DFT results

Within PET-OMAD-S (machine-learned potential), Pt2Mo-type Ni$_{2}$V is found to have a volume per atom of 11.0 Å3/atom. Experiment gives it a volume of 11.57 Å³/atom (diffraction).
Pd$_{2}$TiZrSi$_{4}$ (Pm) (+1% biaxial strain in the (100) plane) was studied in r2SCAN, where its lattice parameter a equals 4.931 angstrom, its b-axis length equals 3.572 angstrom, its length of lattice vector c equals 7.219 angstrom, its D$_{calc}$ equals 6.070 g/cm³, its ⟨d$_{NN}$⟩ equals 2.453 angstrom and its shortest bond length from Ti to its first coordination sphere equals 2.576 angstrom.
LiO8 (C2/m) (+1% biaxial strain in the (001) plane) was studied in r²SCAN+D3(BJ), where its calculated band gap equals 0.00 eV.
Within rev-vdW-DF2, rhombohedral Pb$_{3}$P$_{2}$O$_{8}$ (+3% biaxial strain in the (11-20) plane, other dimensions held) is found to have a ⟨d$_{NN}$⟩ of 1.759 angstrom, a shortest bond length from Pb to its first coordination sphere of 2.344 angstrom and a maximum first-shell bond length around lead of 2.650 angstrom.
Within LDA, SrBaNBr (R3m) (+2.4% uniaxial strain along [0001]) is found to have a calculated E$_{g}$ (direct) of 1.561 eV.
Within PBE, Al$_{2}$GaInSe$_{6}$ (R3) (+1.2% biaxial strain in the (0001) plane) is found to have a perpendicular strain ε$_{⊥}$ along the (0001) normal of -0.826 %.
wurtzite SiC was studied in PBE0, where its calculated E$_{g}$ (direct) equals 5.757 eV. Experimentally, SiC (cubic, F-43m) has a smallest direct gap of 6.0 eV (300 K).
ZrIn$_{2}$N$_{2}$S$_{2}$ (P$\bar{6}$m2) was studied in MACE-MPA-0 (machine-learned potential), where its frequency of the lowest Γ-point optical mode (negative values denote imaginary frequencies) equals -190.7 1/cm.
Cr$_{3}$LiO$_{8}$ (Pnnm) was studied in PBEsol (remark: not the ground state), where its modulus of rigidity (Hill average) equals 43.33 GPa, its Hill-averaged Young's modulus equals 101.0 GPa, its largest single-site spin moment (m$_{max}$) equals 2.082 μ_B, its VRH Poisson's ratio equals 0.166, its aggregate compressional wave velocity V$_{P}$ equals 5.569 km s⁻¹ and its transverse wave speed c$_{T}$ in a polycrystalline solid equals 3.525 km s⁻¹.
Within PBEsol, AuInSb$_{2}$ (P3m1) is found to have a formation enthalpy of 0.10 eV per atom.
Within PBEsol, zinc blende Si$_{0.5}$Ge$_{0.5}$ (F$\bar{4}$3m) is found to have a ΔE relative to Cm of 5.83 meV atom⁻¹.
Within GLLB-SC, Ge2TeSe (Pmc21) is found to have a harmonic average of the effective mass of holes over crystal directions of 0.310 m0.
Within LDA, GeC$_{4}$ (R3m) is found to have a calculated band gap of 0.80 eV.
NbMoN2 (P-3m1) was studied in PET-MAD-S 1.6 (machine-learned potential), where its bulk elastic modulus equals 300 GPa.
CoLu$_{2}$O$_{4}$ (Pnma) was studied in PBE+U, where its largest single-site spin moment (m$_{max}$) equals 2.620 μ_B.
Within PET-OMat-S (machine-learned potential), Al$_{6}$Co$_{2}$RhRu$_{3}$ (Cm) (-2.4% biaxial strain in the (001) plane) is found to have a strain energy per atom of 19.48 meV atom⁻¹ and an avg. in-plane stress (+ = tension) of -10.60 GPa.
Within LDA, LuYLa$_{2}$O$_{6}$ (Pm) is found to have a calculated band gap of 3.88 eV.
Ni$_{2}$PdPt (I$\bar{4}$m2) was studied in PBEsol, where its intraband plasma energy for polarisation parallel to the c axis equals 4.877 eV, its orientationally averaged ρλ figure of merit equals 6.314 10⁻¹⁶ Ω m², its (ρλ)_ab equals 5.859 10⁻¹⁶ Ω m² and its out-of-plane (c-axis) ρλ product equals 7.472 10⁻¹⁶ Ω m².
NbHfC$_{2}$ (Imma) was studied in BLYP (remark: doubtful: it includes the strain energy of another functional's geometry), where its formation enthalpy equals -0.87 eV per atom.
GaInCu$_{2}$O$_{5}$ (P6$_{3}$/mmc) was studied in LDA, where its near-Fermi-level density of states (DOS, window half-width ≈ 0.4 eV) equals 0.642 states/eV per atom and its largest single-site spin moment (m$_{max}$) equals 0.000 μ_B.
Pd$_{2}$Pt$_{2}$Co$_{3}$ (I4/mmm) was studied in r2SCAN, where its calculated band gap equals 0.00 eV.
Within PBE, Al$_{3}$Ti$_{2}$C$_{4}$ (P6$_{3}$/mmc) is found to have a lattice parameter a of 3.255 angstrom, a length of lattice vector c of 21.34 angstrom, a D$_{calc}$ of 3.813 g/cm³, a ⟨d$_{NN}$⟩ of 2.047 angstrom, a shortest bond length from Al to its first coordination sphere of 1.879 angstrom and a maximum first-shell bond length around aluminum of 2.047 angstrom.
Within PBE, an atomically thin sheet of MoTe$_{2}$ (remark: doubtful) is found to have a near-Fermi-level density of states (DOS, window half-width ≈ 0.2 eV) of 0.194 states/eV per atom.
AlScY$_{6}$N$_{8}$ (C2/m) (-1% biaxial strain in the (001) plane) was studied in PBEsol, where its maximum first-shell bond length around nitrogen equals 2.419 angstrom and its perpendicular strain ε$_{⊥}$ along the (001) normal equals 0.609 %.